GGA-PBEsol run on Mg3ZnO4 [Pmmm, #47], pressure: 16 GPa finished: lowest zone-center optical phonon frequency (negative if imaginary) = 177.6 cm^-1, directionally averaged lattice thermal conductivity κL at 300 K = 34.22 W/m-K, average κL at 300 K (isotopically pure) = 36.33 W/m-K
PET-OMat-S (machine-learned potential) run on RuCu2Ti [F-43m, #216] finished: formation energy from the elements = -0.08 eV atom⁻¹
GGA-PBEsol run on La2PdZnO6 [R-3] finished: lowest zone-center optical phonon frequency (negative if imaginary) = 38.49 cm^-1
B1WC run on CaGaPO [P3m1] finished: computed direct gap Eg,dir = 3.240 eV
r²SCAN run on In3AlP4 [I-42m] finished: crystallographic density Dx = 4.232 g/cm3, avg. NN distance rNN = 2.445 Å, unit cell dimension a = 5.796 Å, lattice parameter c = 11.57 Å, average of the 4 shortest interatomic distances from the P site = 2.510 Å
r²SCAN run on YOBr (yttrium oxybromide) [P4/nmm, #129] finished: volume = 21.1 Å^3/atom
GGA-PBEsol run on WN [Pm-3m] finished: ρ(300 K) = 16.3 μΩ-cm
EAM (force field) run on Cu2Au2Ag [C2/c, #15], (001) plane strained biaxially by +1.5% finished: volume = 15.3 Å^3/atom
GGA-PBEsol run on MoRhAl [Imm2, #44], fixed MoRhCu cell finished: DOS near EF (about ±0.2 eV) = 0.612 states/eV per atom, average Fermi velocity = 4.147 10⁵ m/s, Drude ħω_p (rms average over x, y and z) = 5.082 eV, ρ × λ (directional average) = 9.382 10⁻¹⁶ Ω m²
r2SCAN+D3(BJ)-ATM run on Zn2VO4 [Fd-3m, #227] finished: formation energy from the elements = -2.00 eV atom⁻¹
r²SCAN run on ScGa2Al3 [P-4m2, #115] finished: DOS near EF (about ±0.2 eV) = 0.437 states/eV per atom
r²SCAN run on Hf3Si2 [P4/mbm, #127], (001) plane strained biaxially by -0.5% finished: lowest zone-center optical phonon frequency (negative if imaginary) = 100.4 cm^-1
r2SCAN+D4 run on Cs2Rb2BeAsP [R3m, #160] finished: electron band mass = 0.31 m₀
r2SCAN+SOC run on Pb4SiGe3 [P3m1], -0.75% biaxial strain in the (10-10) plane finished: computed electronic band gap = 0.00 eV
vdW-DF-cx run on Pt2InGa [P4/mmm, #123] finished: DOS near EF (about ±0.2 eV) = 0.397 states/eV per atom
GGA-PBEsol run on Pb3MgSe2Te2 [R3m, #160], (10-10) plane strained biaxially by +2% finished: computed direct gap Eg,dir = 0.583 eV
DFT-LDA run on Sr2NH (strontium nitride hydride) [R3m, #160] finished: computed direct gap Eg,dir = 1.898 eV
r²SCAN run on Cd3ZnSeTe3 [R3m], -0.75% biaxial strain in the (10-10) plane finished: computed electronic band gap = 0.88 eV
revTPSS run on Mn2CoSn [F-43m, #216], uniaxial [111] strain of +2.4%, laterally clamped finished: DOS near EF (about ±0.2 eV) = 0.950 states/eV per atom, average Fermi velocity = 2.644 10⁵ m/s, spin polarization ratio near the Fermi energy = -54.36 %, maximum site-projected spin moment = 3.496 μ_B
DFT-LDA run on LaScInN3 [Imm2, #44] finished: computed electronic band gap = 0.23 eV
vdW-DF-cx run on HfPdAgCd [F-43m] finished: formation energy from the elements = -0.32 eV atom⁻¹
evGW0@PBEsol run on AgGaSSe [I212121, #24], fixed AgInSSe cell finished: computed direct gap Eg,dir = 1.193 eV [expt.: AgGaSSe (alloy, I-42d): band gap 2.33 eV (nanostructure, UV-vis absorption edge extrapolation)]
DFT-LDA run on Cs3Br2Cl [Cmcm] (remark: doubtful: it includes the strain energy of another functional's geometry) finished: formation energy from the elements = -2.03 eV atom⁻¹
DFT-LDA run on Nb2Ga [I4/mmm] finished: formation energy from the elements = -0.21 eV atom⁻¹
GGA-PBEsol run on Ca2MgO3 [Immm, #71], pressure: 3 GPa finished: computed electronic band gap = 4.09 eV
GGA-PBEsol run on LiGaSeS [I212121, #24] finished: computed direct gap Eg,dir = 2.542 eV
PET-MAD-S 1.6 (machine-learned potential) run on MgSnZn2Te4 [C2/m, #12] finished: formation energy from the elements = -0.43 eV atom⁻¹
r2SCAN+D3(BJ) run on TaNbAs2O10 [Amm2, #38] (remark: without LO-TO splitting) finished: top zone-centre optical mode = 1019 cm^-1
LDA+SOC run on CaO2 (calcium peroxide) [Cmcm, #63], fixed SrO2 cell (remark: without LO-TO splitting) finished: top zone-centre optical mode = 890 cm^-1
PBEsol on HSE06 bands+SOC run on HInO2 [R3m, #160] finished: mean mobility of electrons over crystal directions at 300 K = 127.7 cm²/(V s), electron mobility perpendicular to the c axis at 300 K = 142.9 cm²/(V s), electron mobility along the c axis at 300 K = 97.31 cm²/(V s)
r²SCAN run on SiS2 (silicon disulfide) [Pna21, #33], +1.5% (001) biaxial strain, out-of-plane dimension fixed finished: lowest zone-center optical phonon frequency (negative if imaginary) = 91.47 cm^-1
rVV10 run on Pt3SSe2Te3 [P3m1, #156], uniaxially strained by +2% along [1-100] (remark: doubtful) finished: DOS near EF (about ±0.2 eV) = 0.357 states/eV per atom